Calculated properties

Crystal	Space group	Method	Cell volume per atom [Å³ per atom]	experimental value
Tl2In10Sn3Te19	C2	r2SCAN+rVV10	36	-
PtS₂	R3̄m	r2SCAN+D4	20	PtS2 (P-3m1): volume = 18.26 Å³/atom (diffraction)
SrBiGaTiO₆	Pm	DFT (r2SCAN)	13	-
Cs₂Sn₂O₃	R3̄m	DFT (r2SCAN)	26	Cs2Sn2O3 (Pnma): volume = 26.63 Å³/atom (diffraction)